Compound, Symmetry, Theory, Remark, Volume [Å^3/atom], observed
A15 Nb₃Ga, -, LDA, -, 16.4, volume = 17.21 Å³/atom (diffraction)
NbSn2S4Se2, C2/m, rVV10, -, 24.1, -
ilmenite-type zinc tin trioxide, "R3̄, no. 148", r2SCAN, -, 11.4, -
Ru₂Ni₃AlSi₄, "Cmmm, no. 65", PBEsol, -, 11.7, -
Ra₂IBr₇, "P1, no. 1", PBEsol, -, 35.0, -
Au₅Ag₄Al, "P4/mmm, no. 123", EAM (force field), doubtful: it relaxed to a cell whose proportions differ from the given one's by over 8%, 16.8, -
Ba4GaO, Pmn21, r2SCAN, -, 40.6, -
strontium yttrium tantalate (Sr₂YTaO₆), "I4/m, no. 87", MACE-MPA-0 (machine-learned potential), -, 14.6, "Sr2YTaO6 (P21/c): volume = 14.04 Å³/atom (293 K, diffraction)"
Ti₃NbRu₄, "P4/mmm, no. 123", PET-MAD-S 1.6 (machine-learned potential), -, 15.0, -
Ga₄Al₃In₃P₄Sb₆, "Cm, no. 8", r2SCAN, -, 27.1, -
HgZnS2, Cm, PBEsol, -, 22.0, -
Zr₂TiNi, "P4mm, no. 99", AM05, -, 17.5, -
CsVCl₆, "C2/m, no. 12", r2SCAN, -, 31.0, -
SnGe₃STe₃, "Pm, no. 6", r2SCAN, -, 27.9, -
CaZnTeO₅, "C2/c, no. 15", r2SCAN, -, 13.0, -
Cs₂CaH₄, "I4/mmm, no. 139", HSE06, -, 23.6, -
Ra₂Na₃AgSi₂S₈, "P2, no. 3", PBEsol, -, 24.1, -
V2TiO5, Cmcm, HSE06, -, 11.3, -
BaSr₃Pd₂Ag₆Ga₈, "Fmm2, no. 42", HSE06, -, 22.3, -
Cs₂K₂TeSe, "Imma, no. 74", PBEsol, -, 41.9, -
Ru3Rh2CoAl6, Immm, PBEsol, -, 12.8, -
La₃MnInS₇, "P6₃, no. 173", r²SCAN+rVV10, not the ground state, 23.6, -
CaRhZn, "Pnma, no. 62", r2SCAN, -, 19.0, -
W₂BC₂, "Imm2, no. 44", N12, -, 9.2, -
SiTeS, C2, PET-OMat-S+D3(BJ) (machine-learned potential), -, 28.7, -
half-Heusler TiPtGe, -, SevenNet-0 (machine-learned potential), -, 17.9, -
TiHfZr7, P-6m2, r2SCAN, -, 22.2, -
Ba₃EuTi₄O₁₀, "I4/mmm, no. 139", r2SCAN, -, 14.1, -
PtPdNi₂, "R3m, no. 160", SevenNet-0 (machine-learned potential), -, 13.4, -
In₂Ga₄Te₃S₃, "Cm, no. 8", r²SCAN+D3(BJ)-ATM, -, 27.3, -
RbKOsO₂F₄, "Cm, no. 8", LDA, -, 14.1, -
MgLa₂Al, "P4/mmm, no. 123", PET-MAD-S 1.6 (machine-learned potential), doubtful: it relaxed to a cell whose proportions differ from the given one's by over 8%, 29.7, -